HSE run on Cs₂F₅HMn (I4mm, no. 107) finished: total magnetic moment per atom = 0.33 μ_B/atom
PBE+D3 run on CN₄Si₂ (Aea2, no. 41), (100) facet, 5.5 Å thick film finished: conduction band minimum below the vacuum level = 3.01 eV
MACE-MPA-0 (machine-learned potential) run on Al3Ni (Pm-3m), (111) surface, 11.1 Å film finished: γ_surf = 0.67 J/m^2
GGA-PBE run on GeSiTi, (010) slab, ca. 8 Å thick, in the ordered crystal's own setting, outermost Ge sites occupied by Ta finished: calculated E_gap = 0.00 eV
GGA-PBEsol run on C₂VWZr (R3m, no. 160) finished: near-Fermi-level density of states (DOS, window half-width ≈ 0.2 eV) = 0.335 states/eV per atom
PET-OMAD-S (machine-learned potential) run on LuO₃Y (P-3m1, no. 164), (11-20) facet, 7.2 Å thick film finished: γ_surf = 1.27 J/m^2
GGA-PBEsol run on Co₂IrNi (P3m1, no. 156) finished: a-axis lattice constant = 2.583 angstrom, c-axis lattice parameter = 16.12 angstrom
vdW-DF-C09 run on AuNi (C2/m, no. 12), (001) facet, 4.3 Å thick film (remark: doubtful: it includes the strain energy of another functional's geometry) finished: γ_surf = 2.09 J/m^2
rev-vdW-DF2 run on bismuth(III) telluride (Bi₂Te₃) (R-3m, no. 166) finished: mean atomic volume = 34.7 Å^3/atom; vs lab value: volume 33.95 Å³/atom (diffraction)
DFT-LDA run on B2 BeCo, (110) facet, 11.0 Å thick film finished: total magnetic moment per atom = 0.22 μ_B/atom
PET-OMAD-S (machine-learned potential) run on orthorhombic SnTi₃, (001) facet, 9.5 Å thick film finished: γ_surf = 1.65 J/m^2
vdW-DF-C09 run on orthorhombic lead hafnium oxide (Pbam, no. 55), Va_Pb⁰ (8-fold site), 40-atom supercell (remark: doubtful) finished: net magnetic moment of the simulation cell (spin only) = 0.389 μ_B, highest spin moment of any atom = 0.039 μ_B
r²SCAN run on Ir₃SeTe₅ (Cm, no. 8) finished: E_f = -0.37 eV/atom
DFT-LDA run on ordered ZnS₀.₇₅Se₀.₂₅ (Cm, no. 8), (010) facet, 5.8 Å thick film finished: calculated E_gap = 2.59 eV
GGA-PBE run on Ga₃O₈ScZn₂ (R-3m, no. 166) finished: E_f = -2.02 eV/atom
HSE06@PBE run on β-TaNO (P21/c), neutral O interstitial, 24-atom cell finished: calculated width of the largest electronic gap close to EF = 3.021 eV, calculated HOMO-LUMO gap = 3.021 eV; vs lab value: undoped TaNO (P21/c): band gap 2.37 eV (powder, optical)
GGA-PBEsol run on Co₂Cu₄Pt (R3m, no. 160), Ag_Cu (site 2 of 4), biaxial ε∥ = -3.6% on (0001), 6.25% Ag finished: a-axis lattice constant = 2.485 angstrom, c-axis lattice parameter = 44.86 angstrom, average distance from the dopant site to its 12 nearest neighbors = 2.546 angstrom, change in cell volume per atom = 1.014 %
GGA-PBE run on As₂BaCoFe (I-4m2, no. 119), (100) facet, 3.9 Å thick film (remark: doubtful) finished: mean nearest-neighbour (NN) spacing = 2.509 angstrom, slab thickness between the outermost nuclei = 3.253 angstrom, min. internuclear distance = 2.290 angstrom
SCAN run on orthorhombic platinum monosilicide (Pnma, no. 62), Va_Si⁰, 32-atom supercell finished: near-Fermi-level density of states (DOS, window half-width ≈ 0.4 eV) = 0.227 states/eV per atom
r²SCAN+rVV10 run on zinc difluoride (ZnF₂) (Pbcn, no. 60), Va_F⁰, 24-atom host supercell, F-rich regime (remark: doubtful: it includes the strain energy of another functional's geometry) finished: E_form = 5.88 eV
vdW-DF2 run on TiS2 (P-3m1), sheet, 4 layers finished: workfunction = 6.04 eV
GGA-PBEsol run on La₂Zn₁₇ (R-3m, no. 166), Zr_La, sublattice concentration 1/4 finished: energy of substitution = 1.16 eV
HSE06@PBE run on magnesium telluride (MgTe) (Fm-3m, no. 225) finished: calculated E_gap = 1.07 eV; vs lab value: MgTe (phase not stated): band gap 3.5 eV (approximate value)
GGA-PBE run on C₂Ge₃O₂S₂Si (P1, no. 1) finished: average distance between Si and its 2 nearest neighbours = 1.735 angstrom